Calculated properties

DFT-HSE06 gives LiCuS (F$\bar{4}$3m) a computed VBM–CBM gap of 2.40 eV. Measurements on LiCuS (phase not stated) find an optical gap of 2.0 eV (assuming indirect transition, sputtered film, optical transmission and reflection). RPBE gives a two-dimensional crystal of carbon a computed VBM–CBM gap of 0.00 eV. HSE06@PBE gives K$_2$AgBi (Cmcm) (+1.5% uniaxial strain along [100]) a computed VBM–CBM gap of 1.15 eV. DFT (LDA) gives GaAlN$_2$ (P3m1) a computed VBM–CBM gap of 2.68 eV. DFT-PBE gives IrRh$_2$NiAl$_4$ (Pmm2) a computed VBM–CBM gap of 0.00 eV. HSE06@PBE gives PZO (Cmcm) a computed VBM–CBM gap of 3.13 eV. DFT-PBEsol gives SnCS4 (C2/m) a computed VBM–CBM gap of 0.95 eV. DFT-PBEsol gives CdZnW$_2$O$_8$ (P2) (+1.6% biaxial strain in the (100) plane) a computed VBM–CBM gap of 2.85 eV. DFT-PBEsol gives θ-tantalum mononitride (P$\bar{6}$m2) (at 6 GPa) a computed VBM–CBM gap of 0.00 eV. In the lab, TaN (ε, hexagonal, P-62m) at ambient pressure shows a band gap of 0 eV (a metal, no gap). DFT-PBEsol predicts that BaSrNb2O6 (P4/mmm) (+2.25% shear strain between [110] and [001]) has a computed VBM–CBM gap of 0.00 eV. DFT-HSE06 predicts that Ga2Al3P5 (I-4m2) (at 6 GPa) has a computed VBM–CBM gap of 2.16 eV. LAK predicts that HfTi$_2$Ta$_2$N$_5$ (R3m) has a computed VBM–CBM gap of 0.00 eV. revTPSS gives SiGe5 (I-4m2) a computed VBM–CBM gap of 0.38 eV. DFT-PBEsol gives In$_4$AlSb$_5$ (Cm) a computed VBM–CBM gap of 0.00 eV. PBE0 predicts that InAlN$_2$ (P3m1) (+0.5% biaxial strain in the (0001) plane) has a computed VBM–CBM gap of 2.62 eV. Experiment gives Al0.5In0.5N (alloy, wurtzite, P63mc) an optical gap of 2.56 eV (film, sputtered on sapphire, degenerate n-type 10^20-10^21 cm-3, Burstein-Moss shifted). DFT-r2SCAN predicts that GeSiO$_4$ (P$\bar{3}$m1) has a computed VBM–CBM gap of 4.74 eV. GLLB-SC gives boron subphosphide (R$\bar{3}$m) (-1% biaxial strain in the (10-10) plane) a computed VBM–CBM gap of 3.58 eV. Measurements on unstrained B6P (R-3m) find a band gap of 3.35 eV. DFT-PBE predicts that CuMnSb (I$\bar{4}$m2) (+2.25% biaxial strain in the (110) plane) has a computed VBM–CBM gap of 0.00 eV. In experiments on unstrained CuMnSb (F-43m), the band gap is 0 eV (a metal, no gap). DFT-r2SCAN gives AlBNP (P3m1) a computed VBM–CBM gap of 1.61 eV. HSE06@PBE gives Cs3AgO (P63/mmc) (-3% biaxial strain in the (10-10) plane) a computed VBM–CBM gap of 2.46 eV. DFT-PBEsol predicts that TiZr$_2$TaSe$_8$ (C2/m) (-0.75% biaxial strain in the (100) plane) has a computed VBM–CBM gap of 0.00 eV. GLLB-SC predicts that zinc(II) oxide (P6$_3$mc) has a computed VBM–CBM gap of 2.14 eV. Experiment gives ZnO (phase not stated) a band gap of 3.2 eV (near room temperature). DFT (LDA) predicts that Sc3GaO6 (R3) has a computed VBM–CBM gap of 4.31 eV. DFT (LDA) gives Al$_2$SeS (P$\bar{6}$m2) (at 4 GPa) a computed VBM–CBM gap of 0.74 eV. TPSS predicts that FeNbO2S2 (Pm) (at 8 GPa) has a computed VBM–CBM gap of 0.00 eV. HSE06@PBE predicts that SnGeSi2O8 (C2) (-3% biaxial strain in the (001) plane) has a computed VBM–CBM gap of 5.14 eV. HSEsol gives GaAl$_3$B$_2$As$_6$ (Cm) (-1.5% biaxial strain in the (001) plane, other dimensions held) a computed VBM–CBM gap of 1.02 eV. HSE06@PBE predicts that WMo3S3Se5 (P3m1) (+3% biaxial strain in the (0001) plane) has a computed VBM–CBM gap of 0.80 eV. DFT-HSE06 predicts that BaAl2SnO6 (R32) has a computed VBM–CBM gap of 1.66 eV. DFT (LDA) gives titanium aluminide (Pmm2) a computed VBM–CBM gap of 0.00 eV. In experiments on TiAl (P4/mmm), the band gap is 0 eV (metallic, no gap). DFT-HSE06 predicts that InGaN$_2$ (P3m1) has a computed VBM–CBM gap of 1.26 eV. In experiments on In0.5Ga0.5N (alloy, wurtzite, P63mc), the band gap is 1.75 eV (film, 295 K, optical absorption). DFT-PBEsol gives Ag9InSnBi (Amm2) (-0.75% uniaxial strain along [100]) a computed VBM–CBM gap of 0.00 eV.